Sc2As in P-62m, (10-10) surface, 6.3 Å film / DFT-LDA / DOS within ~0.2 eV of EF 1.226 states/eV per atom
KFe2Se3 (potassium iron selenide) in Cmcm, no. 63, (110) facet, thickness t = 6.9 Å / r2SCAN meta-GGA / magnetization M 0.8 μB/atom
PdTi2Ge2 (palladium titanium germanide) in P4/mbm, no. 127, lead incorporated on the germanium sublattice, x_Pb = 12.5% / DFT (PBEsol) / DOS within ~0.4 eV of EF 0.732 states/eV per atom
stannite SnCdCu2Se4, lead incorporated on the copper sublattice, substitution level 1/8 / MACE-MPA-0+D3(BJ) (machine-learned potential) / ΔE_sub 0.6 eV
K5HBr4 in I4/mmm, no. 139, rubidium incorporated on the potassium sublattice (next to 6 Br), substitution level 1/15 / r2SCAN meta-GGA / ΔE_sub 0.1 eV
MoRh7 in Fm-3m, neutral Rh vacancy (next to 12 Rh), 32-atom cell, Rh-rich / DFT (PBEsol) / ΔEf 2.2 eV
LaHfGe3 (lanthanum hafnium germanide) in P63/mmc, no. 194, (11-20) facet, thickness t = 6.4 Å / DFT (PBEsol) / work function Φ 4.3 eV
GaGe2Bi in I-42d, no. 122, (110) facet, thickness t = 10.6 Å / DFT (PBEsol) / γ_surf 0.7 J m⁻²
Al3Tl6AgMg2Ca3 in F222, no. 22 / SOGGA11 (remark: doubtful: it includes the strain energy of another functional's geometry) / formation enthalpy -0.3 eV per atom
ZnBr2 in I-42d, (110) surface, 6.1 Å film / DFT (PBEsol) / γ_surf 0.2 J m⁻²
NaCdP (sodium cadmium phosphide) in F-43m, no. 216 / HSE06 hybrid DFT / mean atomic volume 22 Å^3/atom
Nb3MoCo8 in Cm, neutral Nb-on-Co antisite (site 6 of 6), 36-atom cell / HSEsol / DOS within ~0.4 eV of EF 0.815 states/eV per atom
Sr2GeO4 in I4/mmm, no. 139 / r2SCAN meta-GGA (remark: doubtful) / mh* (harmonic average over directions) 1.373 mₑ
UAl3 intermetallic in Pm-3m, no. 221, (111) facet, thickness t = 4.9 Å / LDA (VWN) (remark: not the ground state) / DOS within ~0.2 eV of EF 1.857 states/eV per atom / degree of spin polarisation around EF 47.48 % / largest local magnetic moment (spin contribution) 1.992 μB
MgHfZn intermetallic in P4/nmm, no. 129, (100) facet, thickness t = 8.0 Å / r2SCAN meta-GGA / DOS within ~0.2 eV of EF 0.595 states/eV per atom
Ti3Ta2Ge3 (titanium tantalum germanide) in P63/mcm, no. 193, neutral carbon at an interstitial site, 32-atom host supercell, chemical potentials taken from the elemental phases / DFT (PBEsol) / ΔEf -2.3 eV
Zn2NI in Pnma, Te substituting for I, 1 in 8 / GW (G0W0@r²SCAN) / theoretical widest gap in the density of states around EF 1.296 eV / theoretical energy separation between the highest filled and lowest empty states 1.296 eV
PtSn2V2Se10 (platinum tin vanadium selenide) in Cm, no. 8, two-dimensional crystal, 2 ML / rVV10 (remark: not the ground state; doubtful) / DOS within ~0.2 eV of EF 0.467 states/eV per atom / degree of spin polarisation around EF 17.88 % / largest local magnetic moment (spin contribution) 1.146 μB
Zr2TiRuN4 (zirconium titanium ruthenium nitride) in P21/m, no. 11, (010) facet, thickness t = 4.8 Å / HSE06 hybrid DFT / work function Φ 3.1 eV
Mg5InY8Ga2 intermetallic in P4/mmm, no. 123, middle impurity pair / TM (remark: doubtful: it includes the strain energy of another functional's geometry) / energy of the pair relative to the two isolated defects 0.029 eV
BaSr2Au6 intermetallic in P6/mmm, no. 191, (10-10) facet, thickness t = 21.4 Å / DFT (PBEsol) / γ_surf 0.8 J m⁻²
wolframite-type NbInO4 / HSE06 hybrid DFT / mean atomic volume 12 Å^3/atom [experimental value: volume = 11.96 Å³/atom (diffraction)]
Li2HfCl6 (lithium hafnium chloride), bromine incorporated on the chlorine sublattice in a sheet, substitution level 1/24 / DFT-LDA (remark: doubtful: it includes the strain energy of another functional's geometry) / ΔE_sub 0.4 eV
FrCuO2 (francium copper oxide) in Cmcm, no. 63 / r2SCAN meta-GGA / formation enthalpy -1.1 eV per atom